r²SCANh gives Ga3AlBP5 in R3m (-1.5% [11-20] uniaxial strain) a theoretical band gap of 1.5 eV.
HSE06+D3(BJ) gives ZnF2 in R-3m a theoretical band gap of 6.2 eV. When ZnF2 (P42/mnm) is measured, the band gap is 7.0 eV.
r²SCAN predicts that NiZnGe in Pmmm has a theoretical band gap of 0.0 eV.
sX-LDA gives ZrPd2Cd in Fm-3m (on the lattice of ZrPd2In) a theoretical band gap of 0.0 eV.
HSE predicts that BaSrSi in Pnma has a theoretical band gap of 0.4 eV.
r²SCANh predicts that wolframite-type MgWO4 (under biaxial strain of +1% in the (001) plane) has a theoretical band gap of 4.7 eV. Experiment gives unstrained MgWO4 (P2/c) a band gap of 4.95 eV (77 K, excitation threshold of thermally stimulated luminescence).
HSE gives MgScAlHfN4 in P2/m a theoretical band gap of 1.5 eV.
r²SCAN+D3(BJ) gives CaMgVI6 in P312 a theoretical band gap of 2.4 eV.
MS-PBEl gives Cs2NaIrCl6 in P-3m1 a theoretical band gap of 2.4 eV.
TASK predicts that ordered Cs0.5Rb1.5S in P-4m2 (lattice fixed to that of CsRb3Se2) has a theoretical band gap of 4.2 eV.
r²SCAN predicts that OsGaCl6 in R-3m (remark: not the ground state; doubtful: the run may have ended in a false, metastable or unconverged electronic or spin state) has a theoretical band gap of 0.0 eV.
r²SCAN predicts that BaO in P63/mmc has a theoretical band gap of 2.5 eV. Experiment gives BaO (Fm-3m) a band gap of 3.8 eV.
HSE predicts that MgGe2S2Se in Immm has a theoretical band gap of 1.1 eV.
WC gives ordered AgInTe0.5Se1.5 in C2 a theoretical band gap of 0.0 eV.
HISS gives SnHg4Se4Te in I-4m2 (remark: doubtful) a theoretical band gap of 0.5 eV.
HISS gives Mn2CoGe in F-43m (under biaxial strain of -3% in the (001) plane) a theoretical band gap of 0.0 eV.
SCAN+rVV10 predicts that ordered In0.5Ga0.5SbSe in Pm has a theoretical band gap of 1.0 eV.
r²SCAN predicts that MgHgTe2 in P-4m2 (+1% biaxial strain in the (001) plane) has a theoretical band gap of 1.0 eV.
HSE gives RbICl2 in P63/mmc a theoretical band gap of 3.4 eV.
r²SCAN gives CaLa2Zn in P4/mmm (-1.6% biaxial strain in the (100) plane) a theoretical band gap of 0.0 eV.
CAM-B3LYP gives YGaN2 in P-4m2 (-0.5% [100] uniaxial strain) a theoretical band gap of 4.6 eV.
GGA-PBEsol gives Hf3Zn in Pm-3m a theoretical band gap of 0.0 eV.
HSE gives GeSn9 in R3m (+3% biaxial strain in the (0001) plane, other dimensions held) a theoretical band gap of 0.0 eV.
LDA predicts that MgAgPtZn in F-43m has a theoretical band gap of 0.0 eV.